Simulation summary

Crystal & Space group & System & Method & Remark & Result & observed \\
\hline
CsK$_3$Au$_2$Bi$_2$ & Pm & - & PBEsol & - & formation energy from the elements -0.4 eV/atom & - \\
RhPd5 & P4/mmm & -3% biaxial strain in the (100) plane & PBEsol & - & density of electronic states g(E) within roughly 0.2 eV on either side of the Fermi level 1.828 states/eV per atom; strain energy E$_s$ 24.33 meV/atom; average in-plane normal stress (+ tensile, − compressive) -8.824 GPa & - \\
La$_2$CuAsS$_5$ & Ima2 & - & r2SCAN & doubtful & hole conductivity effective mass (directional harmonic mean) 1.146 mₑ & - \\
Ba$_2$AuCuP$_2$ & P-6m2 & - & LDA & - & formation energy from the elements -0.9 eV/atom & - \\
Ruddlesden-Popper Ba$_2$ZrO$_4$ & I4/mmm & - & HSE06 & - & computed E$_g$^dir 4.788 eV & - \\
HfTiZr$_6$Pd$_4$ & I4mm & - & PET-OMat-S (machine-learned potential) & - & cell volume per atom 20 Å^3/atom & - \\
Ga$_5$N$_3$P$_2$ & R-3m & - & r2SCAN & - & min. optical phonon freq. at Γ (imag. as negative) -42.16 cm^-1 & - \\
WZr$_2$TiN$_4$ & Pmm2 & - & SevenNet-l3i5 (machine-learned potential) & - & cell volume per atom 11 Å^3/atom & - \\
TiRu3 & Pm-3m & on the lattice of TiCo3 & WC & without LO-TO splitting & top zone-centre optical mode 389 cm^-1 & - \\
V2Ir3In & P4/mmm & - & r2SCAN & - & cell length a 2.835 angstrom; unit-cell parameter c 10.97 angstrom; density 14.94 g cm⁻³; average nearest-neighbor distance ⟨d$_{NN}$⟩ 2.642 angstrom; In–neighbour distance averaged over the 12 closest atoms 2.873 angstrom & - \\
Ru$_2$SiP & P4/mmm & - & SCAN & doubtful & Fermi-surface average of v$_F$ 5.294 10⁵ m/s & - \\
Na2Al2Se3S & P1 & - & HSE06 & - & formation energy from the elements -1.2 eV/atom & - \\
Ba2NiGe & R3m & - & PBEsol & - & directionally averaged resistivity–mean free path product 35.97 10⁻¹⁶ Ω m²; ρλ perpendicular to the c-axis 30.61 10⁻¹⁶ Ω m²; ρ$_{0λ}$ along c 55.41 10⁻¹⁶ Ω m²; ν$_H$ 0.344 & - \\
zincblende aluminum nitride & - & -1.5% biaxial strain in the (001) plane & mBEEF & - & cell volume per atom 10 Å^3/atom & unstrained AlN (P63mc): volume = 10.43 Å³/atom (diffraction) \\
KScTeSe & P1 & - & PET-OMat-S (machine-learned potential) & - & VRH shear modulus G 20.49 GPa; isotropic Young's modulus in the Voigt–Reuss–Hill (VRH) scheme 51.01 GPa; frequency of the highest optical mode at Γ in the computed cell 248.9 cm^-1; energy of mixing ΔE$_{mix}$ (reference states: KScSe$_2$ and KScTe$_2$, both in space group R-3m) 14.60 meV/atom; ν$_H$ 0.245; polycrystalline longitudinal elastic wave velocity v$_l$ 3.875 km/s & - \\
Cs$_2$LiScCl$_6$ & Fm-3m & - & r2SCAN & - & formation energy from the elements -2.4 eV/atom & - \\